Simulation summary

r2SCAN50 predicts that In3GaP3As (Pm, no. 6) (-1.5% biaxial strain in the (001) plane) has a theoretical band gap of 3.53 eV.
PBEsol predicts that In3P2Sb (I-4m2, no. 119) has a mean lattice thermal conductivity at 300 K of 12.24 W/(m K), a lattice thermal conductivity across the c axis at 300 K of 14.12 W/(m K) and a mean lattice thermal conductivity at 300 K with a single isotope of each element of 12.30 W/(m K).
PBEsol gives LiScSTe (Cc, no. 9) an elastic Debye temperature of 165.1 K.
rVV10 gives AlPSnS (P3m1) a hole mass (harmonic mean over directions) of 0.300 m_e, a shear modulus (Hill average) of 20.03 GPa, a Young's modulus (Hill average) of 50.30 GPa, an elastic constant C11 of 100.8 GPa and an elastic constant C12 of 25.81 GPa.
GFN1-xTB (tight binding) gives InAlP2 (P3m1, no. 156) (at 4 GPa) a lowest optical phonon at the zone centre (negative if imaginary) of 40.99 cm⁻¹.
BEEF-vdW gives LaGeNO2 (Imma, no. 74) (remark: without LO-TO splitting) a highest zone-center phonon frequency of 712 cm-1.
PBEsol predicts that SrAgSCl (P4/nmm, no. 129) (+2.4% uniaxial strain along [001]) has a volume of 22.2 Å³/atom.
r2SCAN gives Hf3Si5C8 (P3m1, no. 156) (on the lattice of Ti3Si5C8) a mean distance to the nearest neighbour of 1.880 Å and a mean distance from the Hf site to its 4 nearest neighbours of 2.057 Å.
HSE06 predicts that CaIn2SnO6 (R3, no. 146) (at 6 GPa) has a theoretical band gap of 3.64 eV.
PBEsol predicts that NbAu4 (I4/m) has a density of states within about 0.2 eV of the Fermi level of 0.927 states/eV per atom, a shear modulus (Hill average) of 31.93 GPa, a Young's modulus (Hill average) of 90.71 GPa, an elastic constant C11 of 223.4 GPa, an elastic constant C12 of 175.9 GPa and an elastic constant C13 of 174.1 GPa.
WC gives 1T-PdSe2 (P-3m1, no. 164) (+1% uniaxial strain along [0001]) a theoretical band gap of 0.00 eV. In the lab, unstrained PdSe2 (layered pentagonal, Pbca) shows a band gap of 0.5 eV (optical transmission and reflection).
PET-OMAD-S (machine-learned potential) gives K2LuTlI6 (R3) an elastic constant C44 of 6.62 GPa, a Poisson's ratio (Hill average) of 0.363, a longitudinal speed of sound in a polycrystal of 1.981 km/s, a transverse speed of sound in a polycrystal of 0.919 km/s and an elastic Debye temperature of 87.03 K.
r2SCAN predicts that ZnCd4SSeTe3 (Cm, no. 8) has a mean electron effective mass of 0.10 m_e.
HSE12s predicts that Rb2AuBr (P4/mmm) has a theoretical smallest direct gap of 2.832 eV.
LDA predicts that Y2Ir2In (Immm, no. 71) has a volume of 20.5 Å³/atom.
PBEsol gives orthorhombic Cd2SnO4 a volume of 12.6 Å³/atom. In the lab, it shows a volume of 12.51 Å³/atom (diffraction).
PBEsol gives Mn3FeAl6 (Amm2, no. 38) a mean distance from Mn to its 8 nearest neighbours of 2.504 Å.
PBEsol gives FeTiF6 (P-1) (remark: not the ground state) a density of states within about 0.4 eV of the Fermi level of 0.494 states/eV per atom and a largest spin moment on one atom of 3.638 μB.
PBEsol predicts that CsCl-type BaTe (-0.5% biaxial strain in the (001) plane) has an energy relative to the unstrained cell of 0.626 meV/atom and a mean in-plane stress, positive in tension of -0.482 GPa.
PBEsol predicts that BeCd3S2Te2 (Cm, no. 8) has a volume of 25.7 Å³/atom.
PBEsol gives GdSnN (P4/nmm, no. 129) (at 2 GPa) a net magnetic moment of 2.20 μB/atom.
r2SCAN gives Y2IrSi (Amm2, no. 38) (+2% uniaxial strain along [001]) a lowest optical phonon at the zone centre (negative if imaginary) of 93.18 cm⁻¹.
revTPSS gives YSc2InN4 (Cmmm, no. 65) a hole mass (harmonic mean over directions) of 0.431 m_e.
r2SCAN+rVV10+SOC gives C3IN (P21/m, no. 11) (remark: doubtful: it relaxed to a cell whose proportions differ from the given one's by over 8%) a theoretical smallest direct gap of 3.305 eV.